Calculated properties

Task: estimate the PET-OMat-S (machine-learned potential) result for Mo1 N3 Nb1 Ti1 [Amm2] (biaxially strained by -1.6% in the (001) plane).
Answer: volume per atom 10.1 Å^3/atom

Q: What does MACE-MPA-0 (machine-learned potential) give for Bi2 Fe1 O6 Sc1 [R3]?
A: The volume per atom is 13.7 Å^3/atom.

Task: estimate the SevenNet-0 (machine-learned potential) result for Eu1 Nb2 O6 [P4/mmm] ([001] axis strained uniaxially by +2%).
Answer: volume per atom 14.4 Å^3/atom

Q: What does DFT (PBE) give for Cd2 Se3 Zn1 [Imm2]?
A: The volume per atom is 27.5 Å^3/atom.

Task: estimate the SevenNet-0 (machine-learned potential) result for Cl1 Cs2 F1 [R-3m].
Answer: volume per atom 35.6 Å^3/atom

Task: estimate the DFT (PBE) result for NdLaAl2Si2 [Imm2].
Answer: volume per atom 22.4 Å^3/atom

Task: estimate the PBE+D3(BJ) result for 1T-HfS2 [P-3m1] (-1% uniaxial strain along [1-100]).
Answer: volume per atom 21.4 Å^3/atom

Q: What does SevenNet-0+D3(BJ) (machine-learned potential) give for O7 Sc2 Si1 Zr1 [Cmc21]?
A: The volume per atom is 11.2 Å^3/atom.

Task: estimate the DFT (PBE) result for Ag1 Fe1 In1 Pd1 [F-43m] (under 4 GPa pressure).
Answer: volume per atom 16.3 Å^3/atom

Task: estimate the DFT (PBEsol) result for Mo1 P1 [P63/mmc] (biaxially strained by +3% in the (10-10) plane).
Answer: volume per atom 14.7 Å^3/atom
Experiment gives unstrained Mo1 P1 (P-6m2) a volume of 14.35 Å³/atom (diffraction).

Q: What does DFT (PBEsol) give for ordered Ta0.5Nb0.5P [P-6]?
A: The volume per atom is 17.6 Å^3/atom.

Task: estimate the WC result for Ca3In [Fm-3m] (-2% biaxial strain in the (001) plane).
Answer: volume per atom 30.7 Å^3/atom

Q: What does PET-OMat-S (machine-learned potential) give for ordered In0.5Al0.25Ga0.25N [Cm] (biaxially strained by -1% in the (100) plane)?
A: The volume per atom is 13.3 Å^3/atom.

Q: What does vdW-DF give for In2 Ir1 Li1 [Fm-3m]?
A: The volume per atom is 18.4 Å^3/atom.
Measurements on In2 Ir1 Li1 (Fm-3m) find a volume of 16.88 Å³/atom (diffraction).

Q: What does MACE-MPA-0 (machine-learned potential) give for ordered TiSi0.625Ge0.375 [C2/m] (biaxially strained by -2% in the (100) plane)?
A: The volume per atom is 15.1 Å^3/atom.

Task: estimate the DFT (PBE) result for Al1 Ga1 In1 P3 [Imm2] (biaxially strained by -1% in the (001) plane).
Answer: volume per atom 22.3 Å^3/atom